First-principles data

Formula; Space group; experiment; Functional; Result
Nb Σ3(111) GB + B; -; -; PBE; "segregation energy -1.41 eV per solute; embrittling potency -1.11 eV per solute; segregation energy of the least bound solute -1.41 eV; boundary expansion 0.342 Å"
YAg₃Cl₆; R3̄, rhombohedral; -; r2SCAN+rVV10; computed least direct gap 3.14 eV
HO–Si–NH–Si(NH)–F surface dimer under −1% strain; -; -; PBE; strain and crowding energy 0.71 eV per dimer
CsBaPd₄As₄(001) surface; P4/mmm, tetragonal; -; r²SCAN; surface energy 0.31 J/m2
TiSiO₄; I4₁/amd, tetragonal; -; r²SCAN; computed band gap 3.10 eV
Si: silicon with 2 B added and 3 Si removed, structure 14d85e; -; -; PBEsol; energy from the start 0.16 eV
three-coordinated fluorine in 2.4-nm-thick HfO₂ on top of 1-nm-thick SiO₂ with a dipole potential step of +0.2 V; -; -; r2SCAN (Freysoldt); "binding energy 0.000 eV; log10 of the threshold drift in mV -1.19; log10 of the gate leakage in A/cm² -2.66; log10 of the telegraph noise in µV 1.96"
Rb₅Tl₂Pb₂F₁₁; I4/mmm, tetragonal; -; r²SCAN; formation energy -2.54 eV/atom
As₂O₃; Pna2₁, orthorhombic; As2O3 (P21/c): volume 16.56 Å³/atom (diffraction); r²SCAN; volume 16.9 Å³/atom
Ba₂IrTaO₆; Fm3̄m, cubic; -; HSE06; computed least direct gap 3.26 eV
BaSnS₂; P2₁/m, monoclinic; -; vdW-DF-cx; net magnetic moment 0.00 μB/atom
TaBO₄(112) surface; I4₁/amd, tetragonal; -; r²SCAN; surface energy 1.10 J/m2
FeB-type YNi; -; -; r²SCAN; formation energy -0.37 eV/atom
Al₃InP₄ with a thickness of 0.66 µm and a doping concentration of 1 × 10¹⁵ cm⁻³; -; -; diode avalanche simulation with ionisation coefficients from HSE06-matched PBE bands and PBE phonons; breakdown voltage 46.9 V
Sc₂CCl₂; R3̄m, rhombohedral; -; r2SCAN+rVV10; formation energy -1.88 eV/atom
SrBe₃O₄(101̄2) surface; P6̄2c, hexagonal; -; r2SCAN+rVV10; surface energy 1.56 J/m2